DFT results

Formula & Space group & System & Method & Remark & Result & lab value \\
\hline
CaFeBiHfO6 & R3 & - & MS-B86bl & not the ground state & largest single-site spin moment (m_max) 4.066 Bohr magnetons; ΔH_mix relative to CaBi₂HfO₆ (R3) and CaFe₂HfO₆ (R3) 12.04 meV/atom & - \\
B₇As₂Sb₅ & No. 160 & - & GGA-PBEsol & doubtful & εs 11.6 & - \\
L12 Al₃Ta & - & - & HSE06 & - & N(E) within ~0.2 eV of EF 0.474 states/eV per atom; avg. Fermi velocity vF 6.172 10⁵ m/s & - \\
AlB2-type HfB₂ & - & uniaxial strain ε = +2% along [1-100] & SOGGA & - & V/N 9.8 Å3/atom & unstrained HfB2 (P6/mmm): volume 9.90 Å³/atom (diffraction) \\
AgBC₄N₄ & No. 215 & - & r²SCAN & without LO-TO splitting & highest-frequency Γ mode without LO–TO splitting 2321 1/cm & - \\
Ag₄SiGeS₆ & No. 8 & - & SevenNet-l3i5 (machine-learned potential) & - & formation energy per atom -0.28 eV per atom & - \\
Au₅AgPt₂ & No. 139 & uniaxial strain ε = -3% along [110] & r²SCAN & - & V/N 16.8 Å3/atom & - \\
PtMn₃As & No. 115 & - & HSE06 & - & V/N 21.0 Å3/atom & - \\
V₂Ca₂O₇ & No. 2 & +2% (001) biaxial strain, out-of-plane dimension fixed & SevenNet-l3i5 (machine-learned potential) & - & ΔE vs. the undeformed cell 6.409 meV/atom; mean biaxial stress (tension positive) 3.559 GPa & - \\
Zn₂AuLaSi & No. 44 & constrained to the LaAuZn₂Ge lattice & r²SCAN & - & mean nearest-neighbour distance 2.674 Å; mean Si-site bond distance (CN = 5) 2.551 Å & - \\
hexagonal LiO & - & uniaxial strain ε = -1.5% along [11-20] & WC & - & V/N 8.0 Å3/atom & unstrained LiO (P63/mmc): volume 8.47 Å³/atom (diffraction) \\
IrAsTe & No. 29 & - & r²SCAN & - & hole eff. mass (directional harmonic avg.) 0.345 m₀ & - \\